Simulation summary

Calculations on BST50 (BaSrTi$_{2}$O$_{6}$) (I4mm, tetragonal) ((001) biaxial strain, ε = -1.2%) with GLLB-SC yield a computed E$_{g}$^dir of 3.890 eV. Experimentally, BaSrTi2O6 (alloy, Pm-3m) has a smallest direct gap of 3.96 eV (film, optical transmittance).
Calculations on CdMgTe$_{4}$Zn$_{2}$ (Pmm2, orthorhombic) (+1.5% uniaxial strain parallel to [010]) with PW91 yield a computed E$_{g}$^dir of 1.024 eV.
Calculations on corundum-type In2O3 (R-3c) (+2% biaxial strain in the (0001) plane) with PBE yield a computed E$_{g}$^dir of 0.899 eV. Experiment gives unstrained In2O3 (Ia-3) a band gap of 2.7 eV.
With GW (G₀W₀@PBE), we obtain for r-boron nitride (R3m, rhombohedral) a computed E$_{g}$^dir of 6.430 eV. Experiment gives BN (hexagonal (layered), P63/mmc) a smallest direct gap of 6.42 eV (film, 300 K, photocurrent excitation spectroscopy).
With GFN1-xTB (tight binding), we obtain for an isolated sheet of copper(I) bromide (CuBr) a computed E$_{g}$^dir of 3.411 eV.
Calculations on strontium cerate (SrCeO$_{3}$) (P3m1, trigonal) (biaxially strained by +2.4% in the (0001) plane, cell otherwise fixed) with B3LYP yield a computed E$_{g}$^dir of 3.562 eV.
Calculations on an isolated sheet of GeSSb$_{2}$Te$_{3}$ (+1.5% in-plane uniaxial strain perpendicular to the shortest lattice vector) with HSE03 yield a computed E$_{g}$^dir of 0.533 eV.
With PBEsol, we obtain for BaSnO2F2 (R3m) a computed E$_{g}$^dir of 2.071 eV.
Calculations on AlGaInP$_{3}$ (P3m1, trigonal) (-1.5% uniaxial strain parallel to [1$\bar{1}$00]) with HSE06@PBE yield a computed E$_{g}$^dir of 1.719 eV.
With PBEsol+D3(BJ), we obtain for Cd$_{2}$HgS$_{2}$Se (Cm, monoclinic) a computed E$_{g}$^dir of 0.490 eV.
Calculations on AgCaO$_{4}$P (Cmcm, orthorhombic) with HSE06@PBE yield a computed E$_{g}$^dir of 4.803 eV.
Calculations on Na$_{2}$NbO$_{6}$Ta (R3, rhombohedral) with PBE0@PBE yield a computed E$_{g}$^dir of 7.045 eV.